Li₂SeO₄·H₂O [P2₁] / HSE06 / calculated least direct gap: 6.44 eV
NH₄GaBr₄ [Pnma] / r²SCAN / calculated least direct gap: 4.04 eV
BaO (barium monoxide) [P6₃/mmc] / HSE06 / calculated least direct gap: 3.75 eV [experiment: BaO (NaCl type, Fm-3m): smallest direct gap = 3.98 eV (single crystal, 2 K, direct gap at X point)]
ferruccite (sodium fluoroborate) [Cmcm] / HSE06 / calculated least direct gap: 10.80 eV
cubic antiperovskite Mg₃SbN / HSE06 / calculated least direct gap: 1.56 eV / calculated band gap with spin-orbit coupling: 1.25 eV / density: 4.24 g/cm³ / energy above competing phases: -51 meV/atom [experiment: Mg3SbN (Pm-3m): smallest direct gap = 1.3 eV (film, 295 K, optical absorption onset)]
Ti₂HfLi₆N₆ [P3̄] / HSE06 / calculated least direct gap: 3.35 eV
TiUK₂O₆ [Fm3̄m] / HSE06 / calculated least direct gap: 3.61 eV
ZrCs₂I₂Cl₄ [I4/mmm] / HSE06 / calculated least direct gap: 3.50 eV
PbBrCl (lead chlorobromide) [P4/nmm] / HSE06 / calculated least direct gap: 3.94 eV
CdSr₂As₂ [Pmmn] / HSE06 / calculated least direct gap: 1.10 eV / density: 5.01 g/cm³ / energy above competing phases: 53 meV/atom
CrO₃ (chromium(VI) oxide) [Ama2] / HSE06 / calculated least direct gap: 3.49 eV [experiment: band gap = 2.0 eV]
TlLiO₂ [I4₁/amd] / HSE06 / calculated least direct gap: 2.46 eV